First-principles data

r²SCAN (Freysoldt) gives threefold vacancy beside Ti and Sr in HfO2 at Δμ(O) = −2 eV a correlation energy U of the defect center of 0.655 eV and an Eb of 2.89 eV.
DFT-r2SCAN predicts that Li2PdO2 [Immm] has a volume per atom of 10.3 Å³ per atom. In the lab, Li2PdO2 (Immm) shows a volume of 10.41 Å³/atom (diffraction).
DFT-HSE06 gives Br6 Cs3 Sc1 [C2/c] a calculated Eg of 4.65 eV.
DFT-r2SCAN predicts that As6 Co4 K3 W2 (001) [C2/m] has a specific surface energy of 0.46 J/m2.
r²SCAN+rVV10 gives Al1 Cu1 Se4 Si1 [I-4] a calculated density of 4.64 g/cm³, an energy relative to the most stable decomposition products of 22 meV/atom and a cohesive energy per atom of 3.97 eV/atom. When Al1 Cu1 Se4 Si1 (tetragonal) is measured, the density is 4.23 g/cm³.
DFT-r2SCAN gives Ag1 Li3 Te2 [I-42d] a formation energy of -0.92 eV/atom.
HSE06+D3 gives KAs4O6F [C2/m] a calculated Eg (direct) of 4.51 eV, a calculated density of 3.91 g/cm³ and an energy relative to the most stable decomposition products of 39 meV/atom.
DFT-r2SCAN predicts that In2 Nd1 Rh1 [Cmcm] has a volume per atom of 22.6 Å³ per atom.
DFT-r2SCAN gives Ge in Si(001) (strain +4%, Δμ_Sb = −0.08 eV) a surface energy per unit area of 0.354 J/m2, a clearing potential Δμ_clear of -1.15 eV, a distance to the nearest phase boundary of 0.99 eV and an energy of segregation of -0.0528 eV.
DFT-r2SCAN gives FeB-type YNi (110) [Pnma] (no spin) an E_vac − EF of 3.24 eV.
r²SCAN+rVV10 gives Yb4AuGa3 [Im-3m] a volume per atom of 22.2 Å³ per atom.
DFT-r2SCAN gives Cu1 Hf1 La3 S7 (11-20) [P6_3] a specific surface energy of 0.55 J/m2.
r²SCAN+rVV10 predicts that zinc-blende ZnSe [F-43m] has a calculated density of 5.34 g/cm³, an energy relative to the most stable decomposition products of -494 meV/atom and a cohesive energy per atom of 3.02 eV/atom. When it is measured, the density is 5.266 g/cm³ and the cohesive energy is 119.2 kcal/mol (atomization energy per formula unit).
r²SCAN+rVV10 gives Br1 Cl2 K3 [I4/mmm] a magnetic moment of 0.00 μB per atom.
DFT-r2SCAN gives TiTaWB6 [R3m] a volume per atom of 8.8 Å³ per atom.
DFT-PBE gives ThCr2Si2-type LaCo2Si2 a volume per atom of 16.1 Å³ per atom. When it is measured, the volume is 16.27 Å³/atom (diffraction).